Simulation summary

| crystal | space group | method | calculated band-gap energy [eV] | expt. |
|---|---|---|---|---|
| KTaO3 | Pm-3m | HSE06@PBE | 3.9 | band gap 3.5 eV (powder, diffuse reflectance) |